Calculated properties

r2SCAN meta-GGA run on CaRhH3 (space group Pm-3m, no. 221) finished: volume per atom = 9.6 Å3/atom
r2SCAN meta-GGA run on Rb2Bi2Al2O7 (space group P-3m1, no. 164) finished: volume per atom = 18.6 Å3/atom
r2SCAN meta-GGA run on LiBrF2 (space group C2, no. 5) finished: volume per atom = 16.0 Å3/atom
r2SCAN+rVV10 run on YBr3(ClO2)2 (space group P-1, no. 2) finished: volume per atom = 20.2 Å3/atom
r2SCAN meta-GGA run on HoAl3 (space group Pm-3m) finished: volume per atom = 18.8 Å3/atom; vs experiment: HoAl3 (R-3m): volume = 18.98 Å³/atom (diffraction)
DFT (PBEsol) run on Na2Ag2Sn (space group R-3m, no. 166) finished: volume per atom = 21.0 Å3/atom
r2SCAN meta-GGA run on RbHfF5 (space group Pnma) finished: volume per atom = 17.5 Å3/atom; vs experiment: RbHfF5 (P21/c): volume = 14.90 Å³/atom (diffraction)
rev-vdW-DF2 run on In3NbS2 (space group P-6m2) finished: volume per atom = 22.9 Å3/atom